Calculated properties

| Crystal | Symmetry | Case | experiment | Method | Remark | Calculated band gap Eg [eV] |
|---|---|---|---|---|---|---|
| vanadium diboride | #166 | +1.6% uniaxial strain along [0001] | unstrained VB2 (P6/mmm): band gap 0 eV (a metal, no gap) | r2SCAN meta-GGA | - | 0.00 |
| Mo2Nb2TiN5 | #156 | - | - | HSE06 hybrid DFT | - | 0.00 |
| lead telluride | #62 | on the lattice of TiTe | unstrained PbTe (NaCl type, Fm-3m): band gap 0.29 eV (at L) | DFT (PBEsol) | - | 0.00 |
| Si6GeSn5 | #156 | - | - | r2SCAN meta-GGA | - | 0.00 |
| AgCNS | #160 | - | AgCNS (C2/c): band gap 3.4 eV (powder, nanostructure, diffuse reflectance) | HSE06 hybrid DFT | - | 3.40 |
| CdNiCo2N | #123 | on the lattice of Co2NiZnN | - | r2SCAN-L | - | 0.00 |
| Ni2ZrMg | #225 | +2.25% shear strain between [001] and [110] | - | HSE06 hybrid DFT | - | 0.00 |
| InPSSe3 | #1 | - | - | DFT-LDA | - | 1.56 |
| Ba2IrNiO6 | I4/mmm | on the lattice of Sr2IrNiO6 | - | HSE06 hybrid DFT | doubtful | 1.64 |
| Rb2KInBr4 | P2/m | +2% uniaxial strain along [001], other dimensions held | - | GLLB-SC | - | 5.36 |
| GeSi3 | #10 | -1.5% biaxial strain in the (010) plane, other dimensions held | - | HSE06 hybrid DFT | - | 0.67 |
| Pb4ZnSe2Te3 | #119 | - | - | Hartree-Fock | - | 4.94 |
| RuNbTa | #69 | - | - | HSE06 hybrid DFT | - | 0.00 |
| Zr4C3O | #65 | - | - | HSE06 hybrid DFT | - | 0.00 |
| Au2SrGeS2Se2 | #5 | on the lattice of SrAg2GeS2Se2 | - | HSE06 hybrid DFT | - | 0.57 |
| BiYO2S | #156 | - | - | r2SCAN meta-GGA | - | 2.79 |
| Ga3Ag | #123 | - | - | DFT-LDA | - | 0.00 |
| HfTiN2S | I4mm | +0.5% biaxial strain in the (001) plane | - | HSE06 hybrid DFT | - | 1.71 |
| Al4W2Nb5Ti | #107 | - | - | HSE06 hybrid DFT | - | 0.00 |
| NbAl2 | P6/mmm | - | - | r2SCAN meta-GGA | - | 0.00 |
| Ni2TiSi2 | #139 | - | - | WC | - | 0.00 |
| Bi2RbNaS4 | #5 | - | - | HSE06 hybrid DFT | - | 2.13 |
| AlGaIn2N4 | #111 | -3% biaxial strain in the (001) plane | - | HSE06 hybrid DFT | - | 1.94 |
| Ge3H12GaN | #160 | - | - | vdW-DF-cx | - | 4.21 |